DFT results

formula	space group	system	method	V/N [A^3/atom]	lab value
CSi5	Amm2	-	PET-MAD-S 1.6 (machine-learned potential)	16.6	-
MgCdSn2Se4	Cmmm	-	SevenNet-l3i5 (machine-learned potential)	25.0	-
TiGeSi	C2/c	biaxial ε∥ = +1.6%, (001) plane	PET-MAD-S 1.6 (machine-learned potential)	15.2	-
FeNi2Sn3	Cmmm	-	AM05	16.6	-
Ca3CdO4	Cmmm	uniaxial [100] strain of -1.5%	r2SCAN	13.6	-
rocksalt lanthanum antimonide	-	-	TPSS	34.8	volume 33.93 Å³/atom (diffraction)
yttrium orthoaluminate	R32	-	PBE	11.6	YAlO3 (P63/mmc): volume 12.34 Å³/atom (diffraction)
PtPd3Ge4	Pm	-3% biaxial strain in the (001) plane	PBE	16.5	-
Ga2InN3	P3m1	-	PBEsol	12.7	-
SrCaTi2O6	I-42m	-1.2% biaxial strain in the (001) plane	r2SCAN+D3(BJ)-ATM	11.3	-
RbCuO	I4/mmm	initial structure: I-4m2	MACE-MPA-0 (machine-learned potential)	23.0	volume 22.04 Å³/atom (diffraction)
rocksalt strontium sulfide	Fm-3m	-	r2SCAN	27.6	volume 27.27 Å³/atom (diffraction)